Calculated properties

compound  symmetry  system  method  V/N [Å³ per atom]  experimental value
Ni5Fe  Cmmm  uniaxial strain ∥ [001]: +3%  DFT-PBEsol  11  -
BiY3O7  Cmcm  -  DFT-PBEsol  14  -
21R-SiC  R3m  pressurized to 8 GPa  EDIP (force field)  10  SiC (P3m1) at ambient pressure: volume 10.34 Å³/atom (diffraction)
TiMnF6  P-1  -1% biaxial strain parallel to (010)  PET-OMat-S (machine-learned potential)  15  -